Computed values

Q: What does PBE give for KGeAsBr2 in P-6m2, #187 (at 1.5 GPa)?
A: The volume is 31.3 Å³/atom.

Task: estimate the PBE result for δ-titanium nitride (ε_biax = -2% in the (110) plane).
Answer: volume 9.4 Å³/atom
Measurements on unstrained TiN (Fm-3m) find a volume of 9.51 Å³/atom (diffraction).

Q: What does r2SCAN give for the W-Mo compound W2Mo in Fmmm, #69?
A: The volume is 15.9 Å³/atom.

Task: estimate the PBEsol result for indium gallium nitride (InGaN2) in P-4m2, #115.
Answer: volume 13.3 Å³/atom

Task: estimate the PET-OMat-S (machine-learned potential) result for the Ca-Mg-Y compound CaMg4Y in P-6m2, #187 (ε_biax = +0.8% in the (0001) plane).
Answer: volume 27.2 Å³/atom

Q: What does Stillinger-Weber (force field) give for cadmium mercury sulfide (Cd2HgS3) in Imm2, #44 (ε_biax = -0.75% in the (001) plane)?
A: The volume is 24.7 Å³/atom.

Task: estimate the MACE-MPA-0 (machine-learned potential) result for SrCaZrTiO6 in F-43m, #216.
Answer: volume 13.2 Å³/atom

Q: What does PBE give for lanthanum iron platinum germanide (LaFePtGe2) in I-4m2, #119 (ε_biax = -1.5% in the (001) plane)?
A: The volume is 18.9 Å³/atom.

Task: estimate the PET-MAD-S 1.6 (machine-learned potential) result for SnSi2O6 in C2 (-1.6% biaxial strain in the (001) plane).
Answer: volume 13.9 Å³/atom

Task: estimate the MACE-MPA-0 (machine-learned potential) result for MgCAg3 in Pm-3m.
Answer: volume 16.8 Å³/atom

Task: estimate the SevenNet-l3i5 (machine-learned potential) result for iron cobalt germanide (FeCoGe2) in P21, #4.
Answer: volume 12.6 Å³/atom

Q: What does SevenNet-l3i5 (machine-learned potential) give for anatase-type tin dioxide?
A: The volume is 14.2 Å³/atom.
In the lab, SnO2 (P42/mnm) shows a volume of 11.91 Å³/atom (diffraction).

Task: estimate the r2SCAN result for Al4PAs3 in Pmm2, #25.
Answer: volume 22.2 Å³/atom

Task: estimate the r2SCAN result for rubidium hexafluoroarsenate in R-3, #148.
Answer: volume 15.0 Å³/atom

Task: estimate the PBE result for strontium titanium zirconium oxide (SrTi2ZrO6) in P4/mmm, #123 (at 16 GPa).
Answer: volume 10.9 Å³/atom

Q: What does SevenNet-0 (machine-learned potential) give for lanthanum indium tin germanide (La4InSnGe4) in P4/m, #83?
A: The volume is 26.7 Å³/atom.